Simulation summary

Q: What does r2SCAN+rVV10 give for cubic CdRbCl$_3$?
A: The bulk modulus K is 38 GPa.

Task: estimate the PET-OMAD-S (machine-learned potential) result for Tl5Sb4Bi (space group I-4m2).
Answer: bulk modulus K 37 GPa

Task: estimate the SevenNet-l3i5 (machine-learned potential) result for AlGaAsSb (space group R3m).
Answer: bulk modulus K 51 GPa

Q: What does PET-OMat-S (machine-learned potential) give for Nb$_4$C$_3$N (space group Pm$\bar{3}$m)?
A: The bulk modulus K is 288 GPa.

Q: What does PET-OMAD-S+D3(BJ) (machine-learned potential) give for Be$_2$TeS (space group P$\bar{4}$m2)?
A: The bulk modulus K is 81 GPa.

Q: What does EAM (force field) give for B2 NiAl (space group Pm-3m)?
A: The bulk modulus K is 100 GPa.
Measurements on NiAl (Pm-3m) find a bulk modulus of 166 GPa.

Q: What does DFT-LDA give for AlTlSe$_2$ (space group I4/mcm) (same cell size and shape as TlGaSe$_2$)?
A: The bulk modulus K is 39 GPa.

Task: estimate the PBE+D3(BJ) result for Bi$_2$Sb$_2$S$_3$Te$_3$ (space group C2/m).
Answer: bulk modulus K 34 GPa

Task: estimate the MACE-MPA-0 (machine-learned potential) result for SnAuNi$_2$ (space group Pm$\bar{3}$m).
Answer: bulk modulus K 144 GPa

Task: estimate the DFT (PBEsol) result for anatase TiO2 (space group I41/amd).
Answer: bulk modulus K 190 GPa
In experiments on it, the bulk modulus is 179 GPa (anatase, single crystal, 298 K, high-pressure single-crystal X-ray diffraction).

Task: estimate the AM05 result for CsCl-type LiAg (space group Pm-3m).
Answer: bulk modulus K 54 GPa

Task: estimate the PET-OMAD-S (machine-learned potential) result for Ti2CuZnSi4 (space group P-4m2).
Answer: bulk modulus K 128 GPa

Q: What does MACE-MPA-0 (machine-learned potential) give for Ga$_3$In$_5$Pt$_4$ (space group P$\bar{4}$3m)?
A: The bulk modulus K is 84 GPa.

Q: What does PET-OMat-S+D3(BJ) (machine-learned potential) give for zinc-blende CdS (space group F$\bar{4}$3m)?
A: The bulk modulus K is 58 GPa.
In experiments on CdS (P63mc), the bulk modulus is 59 GPa.

Q: What does revPBE+D3(BJ) give for In2AlAs3 (space group P3m1)?
A: The bulk modulus K is 62 GPa.

Task: estimate the SevenNet-l3i5 (machine-learned potential) result for MoN (space group P6$_3$mc).
Answer: bulk modulus K 252 GPa
In experiments on MoN (hexagonal delta, P63mc), the bulk modulus is 335 GPa (powder, synchrotron XRD in diamond-anvil cell).

Task: estimate the PET-OMAD-S (machine-learned potential) result for InSc$_4$N$_5$ (space group R$\bar{3}$m).
Answer: bulk modulus K 197 GPa

Task: estimate the PET-MAD-S 1.6 (machine-learned potential) result for Ga$_4$PAs$_3$ (space group Amm2) (same cell size and shape as In$_4$PAs$_3$).
Answer: bulk modulus K 25 GPa

Task: estimate the optB86b-vdW result for CoAl (space group Pm$\bar{3}$m) (same cell size and shape as TiCo).
Answer: bulk modulus K 105 GPa
When unstrained CoAl (Pm-3m) is measured, the bulk modulus is 162 GPa.

Q: What does Stillinger-Weber (force field) give for Hg$_{10}$SSe$_8$Te (space group Cm)?
A: The bulk modulus K is 52 GPa.

Q: What does DFT (PBEsol) give for In2AlAs2Sb (space group P3m1)?
A: The bulk modulus K is 54 GPa.

Task: estimate the PW91 result for delta-NbN (same cell size and shape as HfN).
Answer: bulk modulus K 216 GPa
In experiments on unstrained NbN (Fm-3m), the bulk modulus is 348 GPa.

Q: What does RPBE give for LiInO (space group P4/mmm)?
A: The bulk modulus K is 61 GPa.

Q: What does PET-OMAD-S+D3(BJ) (machine-learned potential) give for Al$_2$In$_2$YN$_5$ (space group Cm)?
A: The bulk modulus K is 152 GPa.